With HSE, we obtain for Al4C2SSe [I-4] (+1.8% shear strain between [100] and [001]) a theoretical direct band gap of 2.272 eV.
Calculations on MgIn2SeS2Te [P1] with TASK yield a theoretical direct band gap of 2.657 eV.
Calculations on monoclinic Au₂Cs₂KP₂Rb [Pm] (P = 2 GPa) with HSE yield a theoretical direct band gap of 1.378 eV.
Experiment gives unstrained GeO2 (rutile, P42/mnm) a band gap of 4.6 eV. With DSH, we obtain for rutile GeO₂ ([001]–[100] shear strain: +1.8%) (remark: doubtful: the cell may not be fully relaxed) a theoretical direct band gap of 5.122 eV.
Calculations on Mg3ZnO4 [C2/m] (+1.6% biaxial strain in the (010) plane, other dimensions held) with HSE yield a theoretical direct band gap of 5.274 eV.
Experiment gives CuS2Sb (Pnma) a smallest direct gap of 1.45 eV (powder, diffuse reflectance). With HSE, we obtain for chalcostibite CuS₂Sb a theoretical direct band gap of 1.615 eV.
With TASK, we obtain for monoclinic HgMg₂N₂ [C2/m] a theoretical direct band gap of 2.414 eV.
Calculations on AgAlSTe [I212121] with TASK yield a theoretical direct band gap of 2.489 eV.